Calculations on KAsF4 in P21 with DFT-r2SCAN yield a formation energy of -2.56 eV/atom. In experiments on BP (F-43m), the formation enthalpy is -115 kJ/mol (give or take 0.024, from β-rhombohedral boron and white phosphorus, at 298 K, by fluorine combustion calorimetry). With DFT-HSE06, we obtain for zinc-blende BP in F-43m a formation energy of -0.49 eV/atom. Calculations on MgAlBO4 in I-4 with DFT-r2SCAN yield a formation energy of -2.80 eV/atom. Calculations on LiYSn in P63/mmc with DFT-r2SCAN yield a formation energy of -0.76 eV/atom. With DFT-r2SCAN, we obtain for Mg2SnF6 in P-31m a formation energy of -3.29 eV/atom. Calculations on Ba2ZnB6O12 in R-3 with DFT-r2SCAN yield a formation energy of -2.71 eV/atom. With DFT-r2SCAN, we obtain for BaRuZnH6 in Fdd2 (no spin) a formation energy of -0.33 eV/atom. With DFT-r2SCAN, we obtain for Li3W2N4 in R-3m a formation energy of -0.68 eV/atom.